formula & space group & system & theory & remark & result & experiment \\
\hline
FeCo2Ni & R3m, No. 160 & (11-20)-oriented surface, 6.2 Å thin film & DFT (r2SCAN) & - & work function φ 4.24 eV & - \\
Ti3NbC2N2 & Pm & neutral Nb-on-Ti antisite (site 2 of 4), 32-atom cell, from the pure elements & hybrid DFT (HSE06) & doubtful: it includes the strain energy of another functional's geometry & defect formation energy 1.19 eV & - \\
Y2NiZn7 & P-4m2, No. 115 & neutral Zn_i, relative to the pure elements, supercell of 30 atoms & DFT (PBEsol) & - & defect formation energy 0.46 eV & - \\
D022 VAl3 & - & Zn_Al (site 2 of 2), substitution level 1/27 & mBEEF & - & near-Fermi-level density of states (DOS, window half-width ≈ 0.4 eV) 0.312 states/eV per atom & - \\
MgHfNi & P-62m & - & AM05 & - & near-Fermi-level density of states (DOS, window half-width ≈ 0.4 eV) 0.811 states/eV per atom & - \\
orthorhombic YFeO3 & Pnma & - & vdW-DF & - & near-Fermi-level density of states (DOS, window half-width ≈ 0.4 eV) 0.601 states/eV per atom; spin polarization near the Fermi level -53.80 %; largest on-site spin moment 2.499 Bohr magnetons & - \\
Sc4ZrCu5 & P4/mmm & - & MACE-MPA-0 (machine-learned potential) & - & Hill shear modulus 41.09 GPa; E_VRH 106.1 GPa; C11 127.7 GPa; C12 59.66 GPa; C13 63.24 GPa; C33 132.8 GPa & - \\
Mg2Pt6B & Fm-3m, No. 225 & neutral Mg_Pt, simulation box of 36 atoms & hybrid DFT (HSE06) & - & near-Fermi-level density of states (DOS, window half-width ≈ 0.4 eV) 0.234 states/eV per atom & - \\
YHf5N6 & C2/m & (010) surface, 9.6 Å film & HSEsol & - & calculated bandgap 0.00 eV & - \\
Sc5Ag4In & P4/mmm & (110) surface, 4.8 Å film & PET-OMAD-S (machine-learned potential) & - & surface energy σ 1.14 J/m^2 & - \\
Sc3Te2S2 & P-1, No. 2 & P_S, substitution level 1/10 & HSEsol & - & near-Fermi-level density of states (DOS, window half-width ≈ 0.4 eV) 0.222 states/eV per atom & - \\
In2Ga2AlN5 & C2, No. 5 & (100)-oriented surface, 7.4 Å thin film & DFT (r2SCAN) & - & E_vac − E_VBM 4.29 eV & - \\
scheelite-type CaMoO4 & - & Ga_Mo, substitution level 1/4 & hybrid DFT (HSE06) & - & calculated widest band gap in the vicinity of the Fermi level 2.374 eV; calculated electronic gap between occupied and empty levels 0.389 eV; total spin moment ms of the cell 3 Bohr magnetons; largest on-site spin moment 0.608 Bohr magnetons & undoped CaMoO4 (I41/a): band gap = 3.87 eV (powder, optical band gap) \\
TiTaSi & - & thin film exposing the (100) face, ~11 Å thick, indexed on the ordered crystal's axes & MS0 & - & near-Fermi-level density of states (DOS, window half-width ≈ 0.2 eV) 0.749 states/eV per atom & - \\
LaZnIn & P63mc, No. 186 & Sn_In, substitution level 1/8 & optB88-vdW & doubtful: it includes the strain energy of another functional's geometry & energy of substitution -0.36 eV & - \\
Sc3CoAu2 & P4/mmm, No. 123 & neutral Au_Sc (14-fold site), simulation box of 24 atoms & PBEsol+DMFT & - & largest screened d-shell local moment in the paramagnetic phase 0.367 Bohr magnetons; maximum instantaneous local moment of a d shell 1.481 Bohr magnetons & - \\
Pb2SeTe & Pm, No. 6 & Bi_Te (site 3 of 3), substitution level 1/6 & DFT (PBEsol) & - & calculated electronic gap between occupied and empty levels 0.000 eV & - \\
TaNi6In & P4/mmm, No. 123 & - & PBEsol+DMFT & - & largest screened d-shell local moment in the paramagnetic phase 0.051 Bohr magnetons; maximum instantaneous local moment of a d shell 1.030 Bohr magnetons & - \\
VPt3 & Pmmn, No. 59 & - & PET-OMAD-S (machine-learned potential) & - & V/N 14.4 Å3/atom & VPt3 (Pm-3m): volume = 14.59 Å³/atom (diffraction) \\
Fe2Co & I4/mmm, No. 139 & - & DFT (r2SCAN) & - & V/N 11.5 Å3/atom & - \\
CdSnPAs & I212121 & Se substituting for As, 1 in 8 & DFT (r2SCAN) & - & energy of substitution 0.10 eV & - \\
Ca3Ni2Sn4 & C2/m, No. 12 & (010)-oriented surface, 9.1 Å thin film & DFT (PBEsol) & - & surface energy σ 0.91 J/m^2 & - \\
1T-TaS2 & - & Se_Ta, substitution level 1/9 & r²SCAN+D3(BJ) & - & unit-cell edge length a 3.398 Å; c lattice constant 5.878 Å; mean dopant-site bond length (CN = 6) 2.432 Å; atomic volume change ΔΩ/Ω0 1.340 % & - \\
Pt4S3Se5 & Cm & sheet, 2 layers & HISS & doubtful & E_vac − E_VBM 5.50 eV & - \\
La4CoSb2 & Cmmm & - & DFT (PBEsol) & - & mass density 7.188 g/cm^3; mean nearest-neighbour (NN) spacing 2.851 Å; unit-cell edge length a 5.094 Å; cell parameter along the b axis 16.33 Å; c lattice constant 4.766 Å; average distance d_avg from Sb to the 16 nearest atoms 3.792 Å & - \\
Ir2AuZn3 & P4/mmm, No. 123 & In_Zn (next to 4 Au, 4 Ir and 6 Zn), substitution level 1/12 & DFT (r2SCAN) & - & energy of substitution 0.40 eV & - \\
Sn3PtS7Te & R3m, No. 160 & - & rMGGAC & - & calculated bandgap 0.95 eV & - \\
Hf2ZrNi & P4/mmm & (110) surface, 11.2 Å film & hybrid DFT (HSE06) & - & work function φ 3.69 eV & - \\
MgTi2Mo & P4/mmm & (110) surface, 11.4 Å film & DFT (PBEsol) & - & work function φ 4.30 eV & - \\
YTaN2O & Pnma, No. 62 & (100)-oriented surface, 8.5 Å thin film & HISS+SOC & doubtful: it includes the strain energy of another functional's geometry & surface energy σ 1.86 J/m^2 & - \\
W3VS5Se3 & Pm, No. 6 & neutral W_Se (site 3 of 3), relative to the pure elements, supercell of 24 atoms & hybrid DFT (HSE06) & doubtful: it includes the strain energy of another functional's geometry & defect formation energy 4.24 eV & - \\
Zr8NO2 & - & thin film exposing the (10-10) face, thickness ≈ 12 Å, indices referred to the ordered cell, S substituted for the outermost O & hybrid DFT (HSE06) & - & calculated bandgap 0.00 eV & - \\